Calculated properties

[LDA] Cu3Ag (No. 12), (001) biaxial strain, ε_∥ = +2.4%, ε_⊥ = 0: computed band-gap energy = 0.00 eV
[r2SCAN+rVV10] As4SeS (No. 164): density of states within about 0.4 eV of the Fermi energy = 0.383 states/eV per atom
[PBEsol+SOC] InFe2Si (No. 123), ferromagnetic (110) planes stacked antiferromagnetically: net magnetization = 0.00 μB/atom
[HSE06] AlInO3 (No. 161): reciprocal of the direction-averaged inverse hole effective mass = 2.768 m0, highest Γ-point phonon frequency of the simulation cell = 701.5 1/cm
[r2SCAN] Nb4TaC5 (I4/m): density of states within about 0.2 eV of the Fermi energy = 0.345 states/eV per atom
[MS2] CClAs (No. 107), at p = 1.5 GPa (remark: doubtful): reciprocal of the direction-averaged inverse hole effective mass = 1.098 m0
[EV93] Sn2ZrHf2Se10 (No. 164): computed smallest direct gap = 1.296 eV
[r2SCAN+D3(BJ)] CH7N7O4 (No. 7), biaxially strained by +1.2% in the (001) plane: V/N = 9.0 Å3/atom; vs experiment: unstrained CH7N7O4 (Pc): volume 9.59 Å³/atom (293 K, diffraction)
[PET-OMAD-S (machine-learned potential)] Al2NbHf5C4 (No. 156): bulk elastic modulus = 152 GPa
[MACE-MPA-0 (machine-learned potential)] Y6RuO12 (R-3): elastic tensor component C44 = 66.00 GPa, Poisson's ratio ν_H in the Hill approximation = 0.307, polycrystalline longitudinal sound velocity = 6.455 km s⁻¹, transverse sound velocity v_t of the polycrystalline aggregate = 3.408 km s⁻¹, Debye temperature from elastic wave velocities = 472.7 K
[r2SCAN+rVV10] AlB2-type TaB2 (P6/mmm): V/N = 9.1 Å3/atom; vs experiment: volume 8.81 Å³/atom (diffraction)
[r2SCAN] TcKCl6 (No. 166): density of states within about 0.2 eV of the Fermi energy = 1.374 states/eV per atom
[LDA] SbSe2 (C2/m), +1% biaxial strain in the (001) plane: computed smallest direct gap = 0.632 eV
[PET-MAD-S 1.6 (machine-learned potential)] GaAuNb (No. 187): V/N = 16.8 Å3/atom
[r2SCAN] Au2Cd2AsSb (No. 156): computed band-gap energy = 0.00 eV
[PBEsol] CuPt4CoRu2 (No. 123), biaxially strained by -1% in the (001) plane: computed band-gap energy = 0.00 eV
[r2SCAN] TaMo2TiSi4 (No. 25): V/N = 14.9 Å3/atom
[r2SCAN+D3(BJ)] C8H10ClN3O (No. 2), at p = 1.5 GPa: computed smallest direct gap = 2.942 eV
[PBEsol] CaNiSi2 (P63/mmc), -1% uniaxial strain along [0001]: density of states within about 0.2 eV of the Fermi energy = 0.323 states/eV per atom, elastic strain energy = 0.551 meV atom⁻¹, σ_uniaxial (tensile > 0) = -0.986 GPa
[PET-OMat-S (machine-learned potential)] Ni3Pt4Ir2Fe3 (No. 10): bulk elastic modulus = 119 GPa
[HSE06+D3] CO2 (Pnma), at 3 GPa: lowest Γ-point phonon frequency excluding acoustic modes (imaginary reported as negative) = 65.49 1/cm
[r2SCAN] PdCo3Fe (No. 2), [010] axis strained uniaxially by +1%: net magnetization = 1.73 μB/atom
[r2SCAN] Hf5Si2N3 (R-3m): V/N = 14.1 Å3/atom
[GAM] ZnPd4La (No. 187): V/N = 19.6 Å3/atom